{"compound": "tetragonal Ba2SrZn", "space_group": "P4mm", "method": "DFT-r2SCAN", "calculated VBM–CBM gap [eV]": 0.00}
{"compound": "Ba6Pt2Au", "space_group": "P-31m", "method": "DFT-HSE06", "calculated VBM–CBM gap [eV]": 0.00}
{"compound": "triclinic Ag4TeSeS6", "space_group": "P1", "method": "DFT-HSE06", "calculated VBM–CBM gap [eV]": 2.49}
{"compound": "Zn3HgS3Te", "space_group": "Amm2", "method": "DFT-r2SCAN", "calculated VBM–CBM gap [eV]": 0.55}
{"compound": "tetragonal Ga5NP4", "space_group": "I-4", "method": "PBE0", "calculated VBM–CBM gap [eV]": 2.97}
{"compound": "orthorhombic ordered In0.8Ga0.2N", "space_group": "Imm2", "method": "SOGGA", "calculated VBM–CBM gap [eV]": 0.00, "experimental value": "In0.8Ga0.2N (alloy, P63mc): band gap 0.98 eV (film, 10 K, photoluminescence)"}
{"compound": "YTe2", "system": "(100) film, about 11 Å thick", "method": "DFT (LDA)", "calculated VBM–CBM gap [eV]": 0.00}
{"compound": "monoclinic Cu2HgSiTeS3", "space_group": "Cm", "method": "vdW-DF2", "calculated VBM–CBM gap [eV]": 0.00}